DFT results

wurtzite GaN (space group P63mc) ((0001) biaxial strain, ε = -2.25%) was studied in r2SCAN+D3(BJ), where its calculated minimum direct band gap equals 2.604 eV. Experimentally, unstrained GaN (wurtzite, P63mc) has a band gap of 3.39 eV (298 K). MgZnO2 (space group P-4m2) was studied in PBE0@PBE, where its calculated minimum direct band gap equals 4.479 eV. Measurements on MgZnO2 (alloy, P63mc) find a band gap of 4.5 eV (film). Within PBEsol, YAlNAs (space group P3m1) is found to have a calculated minimum direct band gap of 2.149 eV. ZnO (space group F-43m) (under 15 GPa) was studied in HSE06@PBE, where its calculated minimum direct band gap equals 2.674 eV. In experiments on ZnO (zinc blende, F-43m) at ambient pressure, the band gap is 3.27 eV. zinc-blende AlP (space group F-43m) (-1.5% biaxial strain in the (001) plane) was studied in HSE06@PBE, where its calculated minimum direct band gap equals 4.237 eV. Experiment gives unstrained AlP (zincblende, F-43m) a smallest direct gap of 3.63 eV (4 K, optical). Within GFN1-xTB (tight binding), anatase TiO2 (under 5 GPa) is found to have a calculated minimum direct band gap of 1.741 eV. When TiO2 (anatase, I41/amd) at ambient pressure is measured, the smallest direct gap is 3.5 eV. Within PBEsol, TiSiC2 (space group P3m1) (uniaxial strain ε = +1% along [0001]) is found to have a calculated minimum direct band gap of 1.037 eV. Within PBEsol, KAsS2 (space group R-3m) is found to have a calculated minimum direct band gap of 1.714 eV. InGaO3 II (under 3 GPa) was studied in HSE06@PBE, where its calculated minimum direct band gap equals 3.516 eV. Measurements on InGaO3 (β-Ga2O3 type, C2/m) at ambient pressure find a band gap of 3.3 eV (approximate). Within GW (G0W0@PBE), MgAgAs-type HfNiSn is found to have a calculated minimum direct band gap of 1.859 eV. Within PBEsol, LiBeSb (space group P4/nmm) is found to have a calculated minimum direct band gap of 0.796 eV. GaScN2 (space group R-3m) was studied in WC, where its calculated minimum direct band gap equals 1.218 eV. CdZnS2 (space group R3m) was studied in PBE, where its calculated minimum direct band gap equals 1.269 eV. zincblende CdTe (space group F-43m) was studied in r2SCANh, where its calculated minimum direct band gap equals 1.742 eV. In experiments on CdTe (F-43m), the band gap is 1.5 eV (bulk). Within PBEsol, K4ZnAs2 (space group R-3m) ((0001) biaxial strain, ε∥ = +2%, ε⊥ = 0) is found to have a calculated minimum direct band gap of 0.750 eV. Within HSE06@PBE, GaBAsSb (space group R3m) ((0001) biaxial strain, ε = +1.6%) is found to have a calculated minimum direct band gap of 1.296 eV. diamond-cubic Ge (space group Fd-3m) was studied in r2SCAN, where its calculated minimum direct band gap equals 0.374 eV. Within r2SCAN, rhombohedral GeTe ((0001) biaxial strain, ε = -0.75%) is found to have a calculated minimum direct band gap of 0.854 eV. antifluorite Be2C (uniaxial strain ε = -0.8% along [111]) was studied in HSE06, where its calculated minimum direct band gap equals 5.091 eV. Within HSE06@PBE, Sr2ZnP2 (space group I4/mmm) is found to have a calculated minimum direct band gap of 1.658 eV. NaCl-type SrS (uniaxial strain ε = +0.5% along [001]) was studied in GW (G0W0@PBE), where its calculated minimum direct band gap equals 4.402 eV. Experimentally, unstrained SrS (NaCl type, Fm-3m) has a smallest direct gap of 4.83 eV (single crystal, 2 K, direct gap at X point). Within PBEsol, SnSi3 (space group P-4m2) ((001) biaxial strain, ε = +1.5%) is found to have a calculated minimum direct band gap of 0.358 eV. Within HSE06@PBE, YTaS4 (space group P2/c) is found to have a calculated minimum direct band gap of 2.254 eV. Within r2SCAN, NaCl-type NaBr (uniaxial strain ε = -2% along [001]) is found to have a calculated minimum direct band gap of 5.067 eV. When unstrained NaBr (rock-salt, Fm-3m) is measured, the band gap is 7.5 eV (approximate). 2H-SiC ((0001) biaxial strain, ε∥ = +3%, ε⊥ = 0) was studied in PBE0@PBE, where its calculated minimum direct band gap equals 5.332 eV. When unstrained SiC (cubic, F-43m) is measured, the smallest direct gap is 6.0 eV (300 K). ScAlN2 (space group P-4m2) was studied in revPBE, where its calculated minimum direct band gap equals 2.963 eV. Within PBE0, zincblende CdS (space group F-43m) ((111) biaxial strain, ε = +1%) is found to have a calculated minimum direct band gap of 2.778 eV. Experimentally, unstrained CdS (zincblende, F-43m) has a band gap of 2.4 eV (300 K, direct). LiAsF6 (space group R-3) was studied in HSE06@PBE, where its calculated minimum direct band gap equals 8.222 eV. Within GW (G0W0@PBEsol), zincblende InP ((111) biaxial strain, ε = +1.5%) is found to have a calculated minimum direct band gap of 0.913 eV. In experiments on unstrained InP (cubic, F-43m), the band gap is 1.34 eV (293 K). Within GW (G0W0@PBE), cubic perovskite CsCaF3 (space group Pm-3m) is found to have a calculated minimum direct band gap of 10.55 eV. rhombohedral BaTiO3 (uniaxial strain ε = +1.5% along [0001]) was studied in GW (G0W0@PBE), where its calculated minimum direct band gap equals 4.232 eV. Measurements on unstrained BaTiO3 (tetragonal, P4mm) find a smallest direct gap of 3.13 eV (single crystal, 298 K, from k^2 extrapolation, optical absorption edge). wurtzite ZnS (space group P63mc) was studied in GW (G0W0@LDA), where its calculated minimum direct band gap equals 3.468 eV. Measurements on it find a band gap of 3.91 eV (2H, 2 K, gap at Gamma).